Simulation summary

Sc5InN6 (C2/m) by RPBE => computed band gap 0.7 eV
Ge1 S1 Se1, sheet by WC (remark: doubtful: so small a gap may close between the k-points) => computed band gap 0.0 eV
Br6 Ca1 Cs2 Sn1 (No. 123), at 1 GPa by HSE06@PBE => computed band gap 1.6 eV
Au2 Cl1 H2 P1 (No. 6), on the lattice of Ag2H2PCl by optB88-vdW => computed band gap 0.8 eV
Mo2 S1 Se7 W2 (No. 6), +3% biaxial strain in the (001) plane by PBE+D3(BJ) => computed band gap 0.7 eV
Al1 In3 N2 P2 (No. 38) by PBEsol+D3 => computed band gap 0.0 eV
S1 Se1 Te6 Zr4 (No. 6) by r2SCAN+rVV10 => computed band gap 0.0 eV
In2CN (P4/mmm) by r2SCAN+SOC => computed band gap 0.0 eV
CuAlCl4 (Cmmm), at 6 GPa by WC => computed band gap 1.6 eV; vs observed: CuAlCl4 (P-42c) at ambient pressure: optical gap 4.39 eV (powder, diffuse reflectance)
In1 Li1 Te2 (No. 160) by DFT-PBEsol => computed band gap 0.0 eV; vs observed: In1 Li1 Te2 (chalcopyrite, I-42d): band gap 1.46 eV
La2PbHfO6 (R-3), at 3 GPa by DFT-PBE => computed band gap 2.2 eV
S1 Ti1 (No. 187), -1% uniaxial strain along [0001] by DFT-PBE => computed band gap 0.0 eV
PtPdSe2S2 (P21), -1.5% uniaxial strain along [100] by DFT-PBE => computed band gap 0.3 eV
KNbSe2 (P63/mmc), -2% biaxial strain in the (0001) plane by HSE06@PBE => computed band gap 1.1 eV
Hf1 O6 Sr2 Zr1 (No. 123), at 8 GPa by HSE06@PBE => computed band gap 5.4 eV
Cs1 I6 Na1 Pb2 (No. 123) by HSE06@PBE => computed band gap 1.7 eV